KTaO3 (Pm-3m), +2% (110) biaxial strain by GGA-PBEsol -> cell volume per atom 13 Å3/atom; vs lab value: unstrained KTaO3 (Pm-3m): volume = 12.69 Å³/atom (298 K, diffraction)
NiCo4Ge2 (R-3m), -0.75% (0001) biaxial strain by HISS -> calculated electronic band gap 0.0 eV